| crystal | space group | system | lab value | method | remark | result |
|---|---|---|---|---|---|---|
| FePt4Pd | - | (101) film, about 11 Å thick, with Ni for the outermost Pt | - | DFT (PBEsol) | - | net spin moment 0.8 μB per atom |
| tetragonal BaPtSnGe2 | I4mm, tetragonal | neutral Ge-on-Pt antisite (GePt), 25-atom supercell, referenced to the pure elements | - | r2SCAN meta-GGA | - | energy of formation 2.0 eV |
| orthorhombic Mn3Fe2Co | Cmm2, orthorhombic | - | - | MEAM (force field) | - | cell volume per atom 12 Å^3/atom |
| orthorhombic PtGe | - | - | volume = 16.08 Å³/atom (diffraction) | r2SCAN meta-GGA | - | cell volume per atom 16 Å^3/atom |
| orthorhombic Sn2ZnO3 | Pmn2_1, orthorhombic | two-dimensional structure, 1 monolayer | - | HSE06+D3(BJ) | doubtful: it includes the strain energy of another functional's geometry | formation enthalpy -1.1 eV per atom |
| hexagonal ordered YTe0.5Se0.5 | P6_3/mmc, hexagonal | neutral native Y interstitial (Y_i), 32-atom supercell, referenced to the pure elements | - | DFT-LDA | doubtful: it includes the strain energy of another functional's geometry | energy of formation 3.1 eV |
| trigonal Rh2Cu | P-3m1, trigonal | neutral Cu vacancy defect (VCu), supercell size: 27 atoms, chemical potential limit: Rh-rich | - | HSE06 hybrid DFT | doubtful: it includes the strain energy of another functional's geometry | energy of formation 1.8 eV |
| monoclinic ZrNb2Te6 | C2/m, monoclinic | two-dimensional structure, 1 monolayer | - | HLE17 | - | E_vac − EF 5.9 eV |
| orthorhombic Co2Pt | Pnma, orthorhombic | (100) slab, 5.1 Å thin film | - | PBEsol+DMFT | - | largest lasting magnetic moment of any d shell in the paramagnetic regime 1.582 μ_B; maximum equal-time d-shell moment 1.885 μ_B; quasiparticle mass enhancement factor m*/mb 4.171 |
| tetragonal MoRh3Al2 | P4/mmm, tetragonal | Ni atom occupying a Rh lattice site (NiRh) (13-fold site), 1 in every 12 substituted | - | r2SCAN+rVV10 | - | average DOS within approximately ±0.4 eV of the Fermi level 0.405 states/eV per atom |
| PbSbO2I | - | thin (110)-oriented layer, ≈11-Å-thick layer with the outermost I substituted by Cl, indices in the ordered crystal's lattice basis | - | HSE06 hybrid DFT | - | computed bandgap 3.3 eV |
| rhombohedral PtAg | R-3m, rhombohedral | (10-11) slab, 4.8 Å thin film | - | MS-PBEl | doubtful: it includes the strain energy of another functional's geometry | surface energy per unit area 1.4 J m⁻² |